DFT results

AsH3 (space group Ama2) | vdW-DF3-opt2 | volume: 15.3 Å³ per atom
Ni₄Pt (space group I4/mmm), AFM, alternating (110) planes | DFT (PBEsol) | ρ_calc: 12.58 g/cm3 | nearest-neighbor distance averaged over all atoms: 2.445 Å
Cd₂SiGeP₃Sb (space group P1), lattice fixed to that of Cd₂SiGeP₃As | DFT (PBEsol) | calculated energy band gap: 0.69 eV
CuInSn2O6 (space group R3), +1% uniaxial strain along [11-20] | DFT (PBEsol) | volume: 12.4 Å³ per atom
GaAlIn₂Ti₂Hf₂ (space group Pmm2) | r2SCAN meta-GGA | density of states N(E) averaged over approximately E_F ± 0.4 eV: 0.676 states/eV per atom
Sn₃HfS₆Se₂ (space group P3m1) | r2SCAN+rVV10 | threshold energy for strong absorption (10 per micrometer): 2.446 eV | R(589 nm): 29.06 % | refractive index at 589 nm: 3.330 | imaginary part of the refractive index at 589 nm: 0.165 | refractive index at 193 nm: 2.237 | imaginary part of the refractive index at 193 nm: 2.471
V₈Ge (space group I4/mmm) | SevenNet-0 (machine-learned potential) | compression modulus: 187 GPa
In2SiSTe2 (space group I4mm) | DFT (PBEsol) | calculated energy band gap: 0.00 eV
Hg₅Cd₃S₄Se₄ (space group P3m1) | MACE-MPA-0 (machine-learned potential) | formation energy: -0.34 eV per atom
In3Ga4P6As (space group R3m), +3% biaxial strain in the (0001) plane | HSE06 hybrid DFT | calculated lowest direct bandgap: 1.115 eV | strain-induced change in total energy: 20.73 meV/atom | avg. in-plane stress (+ = tension): 4.631 GPa
Ru₇Ti₂ (space group Fmmm), +1.5% strain along the [001] axis, no transverse cell relaxation | r2SCAN meta-GGA | nearest-neighbor distance averaged over all atoms: 2.518 Å | distance from titanium to the closest atom in its first coordination shell: 2.763 Å | longest Ti–neighbour distance in the first coordination sphere: 3.243 Å
Mg2HfZrRh2Ga2 (space group Fmm2) | BEEF-vdW | formation energy: -0.51 eV per atom
high-pressure clinoenstatite (MgSiO₃), (100) plane strained biaxially by +1% | HSE06 hybrid DFT | calculated energy band gap: 6.48 eV [measured: unstrained MgSiO3 (enstatite, Pbca): band gap = 8.8 eV (300 K, normal-incidence specular reflectance)]
TaNiSi2 (space group Cmcm) | DFT (PBEsol) (remark: doubtful: it relaxed to a cell whose proportions differ from the given one's by over 8%) | wavenumber of the lowest-lying optical phonon at the Brillouin zone centre (negative if imaginary): 98.41 cm-1
Ge2Bi2Te5 (space group P1), P1 order with 56% unlike pairs | HSE06 hybrid DFT | volume: 33.3 Å³ per atom
GaFe (space group Pm-3m) | rSCAN | volume: 12.7 Å³ per atom [measured: GaFe (R-3m): volume = 13.33 Å³/atom (diffraction)]
Pt₆TaGe (space group P4/mmm) | r2SCAN meta-GGA | compression modulus: 239 GPa
TaMoS₄ (space group Pmmn) | mBEEF | density of states N(E) averaged over approximately E_F ± 0.4 eV: 0.435 states/eV per atom
InAlHgSe₂Te₂ (space group C2) | HSE06 hybrid DFT | volume: 31.1 Å³ per atom
InZr₂ (space group Cmcm) | MACE-MPA-0 (machine-learned potential) | wavenumber of the lowest-lying optical phonon at the Brillouin zone centre (negative if imaginary): 57.69 cm-1
SnIrMnHf (space group F-43m) | HSE06 hybrid DFT | average electron effective mass: 1.75 m_0
Ga₆FeGe₂ (space group P-62m), lattice fixed to that of FeAl₆Ge₂ | MACE-MPA-0 (machine-learned potential) | compression modulus: 101 GPa
Mn₂NbV₃ (space group P4/mmm) | r2SCAN meta-GGA | volume: 13.0 Å³ per atom
ZnNdPO (space group R-3m) | BEEF-vdW | highest spin moment of any atom: 2.878 μB
AlGaNi₂Mn₂Ti₂ (space group P-4m2) | PET-OMat-S (machine-learned potential) (remark: without LO-TO splitting) | highest-frequency Γ mode without LO–TO splitting: 358 cm-1
Ba₂KCsSb₂ (space group P-6m2) | DFT (PBEsol) | calculated lowest direct bandgap: 0.616 eV
FeAlO₃ (space group R3c) | DFT (PBEsol) (remark: not the ground state) | formation energy: -2.11 eV per atom
In₄SbSe₃ (space group I4/mmm), (001) plane strained biaxially by +1% | MS-PBEl | density of states N(E) averaged over approximately E_F ± 0.2 eV: 0.359 states/eV per atom
C₁₀H₈ClNO₂S (space group P-1) | SevenNet-0+D3(BJ) (machine-learned potential) (remark: without LO-TO splitting) | highest-frequency Γ mode without LO–TO splitting: 3279 cm-1
CsCl-type LaIn | DFT (PBEsol) | C44: 40.92 GPa | Poisson's ratio ν_H in the Hill approximation: 0.329 | v_L (polycrystal): 3.407 km s⁻¹ | shear sound speed (polycrystalline): 1.718 km s⁻¹ | Debye temperature from elastic wave velocities: 185.7 K
Al₂Ba₂O₅ (space group P4/mmm), at 10 GPa | DFT (PBEsol) | average electron effective mass: 0.61 m_0
Ni3In2Bi (space group P6/mmm) | HSE03 | density of states N(E) averaged over approximately E_F ± 0.2 eV: 0.421 states/eV per atom